1. As2 Nb3 P2 Ta1 [Cm]: PET-OMat-S (machine-learned potential) B_0 177 GPa
2. Ge2 Si5 Sn1 [P3m1], at a pressure of 4 GPa: DFT-LDA V/N 20.6 Å³ per atom
3. Au1 I1 Te1 [P2_1/c]: HSE06@PBE calculated minimum direct energy gap 1.536 eV; vs measured: optical gap = 0.9 eV (approximate value, spectral reflectance)
4. Al2 As3 In3 P2 [R3m]: r²SCAN formation energy per atom -0.47 eV atom⁻¹
5. Hf1 O9 Sr3 Ti1 Zr1 [Amm2], (100) biaxial strain, ε = +0.75%: DFT-LDA (remark: doubtful: the result may have an error that comes from the set-up or the analysis) conduction-band effective mass 0.63 m0
6. cooperite (platinum(II) sulfide): GGA-PBE elastic constant C33 293.0 GPa, elastic constant C44 29.04 GPa, Hill-averaged Poisson ratio 0.379, longitudinal acoustic velocity (polycrystalline average) 4.234 km s⁻¹, S-wave velocity of the polycrystalline material 1.869 km s⁻¹, θ_D^el 234.8 K
7. Al1 Ga1 P2 [Pmc2_1], -1.2% [001] uniaxial strain: GGA-PBEsol V/N 20.1 Å³ per atom
8. rock-salt GeS [Fm-3m]: GGA-PBE V/N 20.0 Å³ per atom; vs measured: GeS (Pnma): volume = 20.48 Å³/atom (diffraction)